First-principles data

With DFT-PBEsol, we obtain for CaF2 (Fm-3m, #225) (-2% equibiaxial strain in (001)) (remark: without LO-TO splitting) a maximum zone-center phonon frequency (no LO-TO splitting) of 346 cm-1. Experimentally, unstrained CaF2 (fluorite, Fm-3m) has a highest zone-centre phonon of 320 cm⁻¹ (Raman spectroscopy). With GFN1-xTB (tight binding), we obtain for GeSi7 (P-43m, #215) (-1% uniaxial deformation along [111]) an atomic volume of 22.2 A^3/atom. Calculations on D022 TiAl3 (uniaxial ε_[110] = -2.4%, ε⊥ = 0) with WC yield a density of electronic states g(E) within roughly 0.2 eV on either side of the Fermi level of 0.419 states/eV per atom and a mean Fermi velocity ⟨vF⟩ of 4.745 10⁵ m/s. With PW91, we obtain for δ-TaN (Fm-3m, #225) a density of electronic states g(E) within roughly 0.2 eV on either side of the Fermi level of 0.386 states/eV per atom and a mean Fermi velocity ⟨vF⟩ of 9.788 10⁵ m/s. With DFT (r2SCAN), we obtain for SrLaCuO4 (I4mm) a lattice constant a of 3.843 angstrom, a cell parameter along the c axis of 12.45 angstrom, a mass per unit volume of 6.394 g/cm³, an average nearest-neighbor distance of 2.107 angstrom, a shortest bond length from La to its first coordination sphere of 2.355 angstrom and a longest La bond length in the first coordination shell of 2.734 angstrom. Calculations on Ba2TiSnO6 (Fm-3m, #225) (at a pressure of 3 GPa) with DFT (LDA) yield a calculated lowest direct bandgap of 3.267 eV. Calculations on InGa3Te2Se2 (P3m1, #156) with DFT (LDA) yield a formation energy per atom of -0.39 eV atom⁻¹. Calculations on Te2O3Se3 (Cmm2, #35) (at a pressure of 4 GPa) with DFT (r2SCAN) yield a mass per unit volume of 5.301 g/cm³, an average nearest-neighbor distance of 2.064 angstrom and a d_avg (Te site to first-shell neighbours) of 1.953 angstrom. Calculations on Cd3Zn2S3Se2 (Cm) (+3.38% shear strain between [001] and [010]) with PET-OMAD-S (machine-learned potential) yield a strain energy of 1.502 meV/atom and a tangential stress of 0.601 GPa. Calculations on AlInGa6Sb8 (F-43m, #216) (+2% equibiaxial strain in (110)) with DFT (r2SCAN) yield a strain energy of 7.966 meV/atom and a mean in-plane stress (negative in compression) of 2.133 GPa. With DFT (r2SCAN), we obtain for TaWRu3Co3 (P4mm, #99) (ε_biax = +1.5% in the (001) plane, all other strains zero) a density of electronic states g(E) within roughly 0.2 eV on either side of the Fermi level of 0.824 states/eV per atom, a strain energy of 11.23 meV/atom and a mean in-plane stress (negative in compression) of 9.077 GPa. With vdW-DF2, we obtain for CdTiO3 (R3c) (on the lattice of CdZrO3) a calculated Eg of 2.14 eV. Experiment gives unstrained CdTiO3 (phase not stated) a band gap of 2.8 eV. With DFT-PBEsol, we obtain for Cu7Zn (P2/m) (-1% uniaxial strain along [100]) a longest Zn bond length in the first coordination shell of 2.566 angstrom and an average strain perpendicular to the loading direction of 0.350 %. Calculations on TiW (Cmmm, #65) (-3% equibiaxial strain in (001)) with DFT-PBE (remark: without LO-TO splitting) yield a maximum zone-center phonon frequency (no LO-TO splitting) of 243 cm-1. With GW (G₀W₀@PBE), we obtain for CdZnS2 (P3m1) (-3.6% uniaxial strain along [0001]) a calculated Eg of 2.57 eV. With MACE-MPA-0 (machine-learned potential), we obtain for kesterite Cu2ZnGeTe4 (+1.6% equibiaxial strain in (001)) an atomic volume of 28.7 A^3/atom. Calculations on GaTiTaO6 (P4_2nm, #102) with LAK yield a reciprocal of the direction-averaged inverse hole effective mass of 1.853 m₀. Calculations on Pt2Si (I4/mmm, #139) with DFT (LDA) yield a density of electronic states g(E) within roughly 0.2 eV on either side of the Fermi level of 0.243 states/eV per atom and a mean Fermi velocity ⟨vF⟩ of 10.73 10⁵ m/s. With DFT-PBEsol, we obtain for Fe2CoNi5 (Pmmm, #47) (-0.8% equibiaxial strain in (100)) a calculated Eg of 0.00 eV. Calculations on Na3BrI2 (P-3m1) (+1% biaxial strain in the (0001) plane) with PET-OMAD-S (machine-learned potential) yield a strain energy of 0.510 meV/atom and a mean in-plane stress (negative in compression) of 0.264 GPa. With DFT-PBEsol, we obtain for HfO2 (P4_2/nmc, #137) (at a pressure of 4 GPa) (remark: doubtful) a static k value of 44.1. Measurements on HfO2 (phase not stated) at ambient pressure find a static permittivity of 25 (298 K). With DFT (r2SCAN), we obtain for cubic ScPb2TaO6 a reciprocal of the direction-averaged inverse hole effective mass of 0.497 m₀. With DFT (LDA), we obtain for ScTaO4 (P2_1, #4) (remark: doubtful) a reciprocal of the direction-averaged inverse hole effective mass of 2.916 m₀. Calculations on WGeSi (Cm, #8) (+3% uniaxial deformation along [010]) with SevenNet-0 (machine-learned potential) yield an atomic volume of 14.8 A^3/atom.